First-principles data

Calculations on cubic MnFe2In [Fm-3m] with PBEsol+SOC (remark: not the ground state) yield a theoretical E_g of 0.00 eV.
Calculations on Al3BN2P2 [P-4m2] (+2.4% biaxial strain in the (001) plane) with QSGW yield a theoretical E_g of 1.99 eV.
With DD-RSH-CAM, we obtain for W2SeSTe2 [P1] a theoretical E_g of 1.43 eV.
With HSE06, we obtain for LuAlSi [Cmcm] a theoretical E_g of 0.00 eV.
Calculations on trigonal KNaTeBr6 [P312] with HSE06 yield a theoretical E_g of 3.29 eV.
With HSE06, we obtain for WVSi2C4 [P3m1] a theoretical E_g of 0.00 eV.
With sX-LDA, we obtain for tetragonal ordered Ge0.25Si0.75 [P-4m2] (+0.75% biaxial strain in the (001) plane) a theoretical E_g of 0.65 eV.
Calculations on monoclinic CdSnZn2Te4 [C2/m] (+1% biaxial strain in the (010) plane) with GGA-PBEsol yield a theoretical E_g of 0.00 eV.
With GW (G0W0@PBE), we obtain for trigonal Ba2H3Br [P-3m1] a theoretical E_g of 3.61 eV.
Calculations on brownmillerite barium indate (-1.2% uniaxial strain along [100]) with r2SCAN+D4 yield a theoretical E_g of 1.47 eV. Measurements on Ba2In2O5 (Ima2) find an optical gap of 2.94 eV (at an unstated temperature, by diffuse reflectance spectroscopy, on a polycrystal).
With HSE06, we obtain for pyroxene-type BiGaO3 (+2.4% uniaxial strain along [001], other dimensions held) a theoretical E_g of 3.18 eV.
Calculations on CaSn2S3 [I4/mmm] with HSE06 (remark: doubtful) yield a theoretical E_g of 0.46 eV.
Calculations on orthorhombic bismuth metasilicate [Cmc21] (-3% uniaxial strain along [100]) with r²SCAN yield a theoretical E_g of 3.11 eV.
With mTASK, we obtain for trigonal ordered Mg0.25Hg0.75Se0.5Te0.5 [P3m1] (at 8 GPa) a theoretical E_g of 0.31 eV.
Calculations on V2MoO8 [Cmm2] with evGW0@r2SCAN yield a theoretical E_g of 2.52 eV.
Calculations on rhombohedral AgIrS2 [R-3m] with SCAN yield a theoretical E_g of 1.12 eV.